We ran r2SCAN+U on olivine magnesium manganese silicate (absolute temperature 600 K) and found that its lattice thermal conductivity within one 100 nm grain (a) is 1.7 W/(m K), its lattice thermal conductivity within one 100 nm grain (b) is 3.3 W/(m K) and its lattice thermal conductivity within one 100 nm grain (c) is 3.5 W/(m K).
When LiInSe2 (Pna21) is measured, the thermal conductivity is 4.9 W/(m K) (295 K). When lithium indium diselenide [Pna21, No. 33] (absolute temperature 300 K) is calculated with r2SCAN+rVV10, the lattice thermal conductivity (a) is 4.6 W/(m K), the lattice thermal conductivity (b) is 4.6 W/(m K) and the lattice thermal conductivity (c) is 5.9 W/(m K).